tetragonal InCuSn2 (P4/mmm, tetragonal), using the Ag2CuIn cell parameters | SCAN | calculated electronic band gap: 0.00 eV
FeMoAl (P-3m1) | LDA (remark: not the ground state) | calculated electronic band gap: 0.00 eV
monoclinic GdSbO4 (P2/c, monoclinic) | TASK | calculated electronic band gap: 3.45 eV
orthorhombic InAsO4 (C222_1, orthorhombic) | sX-LDA | calculated electronic band gap: 4.10 eV
rhombohedral Zn3CdSi2O8 (R-3m, rhombohedral) | AM05 | calculated electronic band gap: 2.07 eV
rhombohedral TlLi2AsI6 (R-3, rhombohedral), -1% axial strain in the [0001] direction | optB88-vdW | calculated electronic band gap: 1.79 eV
WAl3 (Pmm2) | HSE06 | calculated electronic band gap: 0.00 eV
Mg2NiGa3 (Pmm2), on the lattice of Mg2PdGa3 | HSE06 | calculated electronic band gap: 0.00 eV
cubic IrTaGe (F-43m, cubic), biaxially strained by +0.8% in the (110) plane | mBJ | calculated electronic band gap: 1.07 eV [lab value: unstrained IrTaGe (cubic half-Heusler (LiAlSi-type), F-43m): band gap 1.64 eV (ceramic, 300 K, UV-vis diffuse reflectance)]
Sn2Ge3C5Si2 (P1) | r²SCAN | calculated electronic band gap: 0.32 eV
monoclinic Au4Ca2Ba2As3P (Cm, monoclinic), at a pressure of 2 GPa | HISS | calculated electronic band gap: 0.00 eV
trigonal Zr2C (P-3m1, trigonal) | r2SCAN+SOC | calculated electronic band gap: 0.00 eV
PbSnS2 (P21/m) | HISS+SOC | calculated electronic band gap: 1.10 eV [lab value: PbSnS2 (Pnma): optical gap 1.05 eV]
Rh2O3(II)-type In2O3, +0.75% axial strain in the [010] direction | evGW0@PBEsol | calculated electronic band gap: 1.88 eV [lab value: unstrained In2O3 (Ia-3): band gap 2.6 eV]
tetragonal RuNbV2 (P4/mmm, tetragonal) | PBEsol | calculated electronic band gap: 0.00 eV
rhombohedral Sn2PbSrO6 (R3, rhombohedral), -1.6% axial strain in the [0001] direction | HSE06 | calculated electronic band gap: 3.59 eV
orthorhombic Hf4SrBa3O12 (Amm2, orthorhombic) | LDA | calculated electronic band gap: 3.71 eV
monoclinic IrCuS2 (P2_1/m, monoclinic) | LDA | calculated electronic band gap: 0.73 eV
cubic Ag3SO4F (P-43m, cubic), -3% axial strain in the [110] direction | PBEsol | calculated electronic band gap: 0.55 eV
K2HgBr2Cl2 (C2/m) | r2SCAN+D3(BJ)-ATM | calculated electronic band gap: 2.57 eV
tetragonal ZrMgBaSe4 (P4/nbm, tetragonal), biaxially strained by +1.6% in the (001) plane | DSH | calculated electronic band gap: 4.17 eV
monoclinic ordered BeTe0.25S0.75 (Pm, monoclinic) | HSE06+D3 | calculated electronic band gap: 2.47 eV
tetragonal Al3GaAs2Sb2 (P-4m2, tetragonal) | RS-DDH | calculated electronic band gap: 1.44 eV
rhombohedral Mg2NF (R-3m, rhombohedral) | HSE06 | calculated electronic band gap: 2.04 eV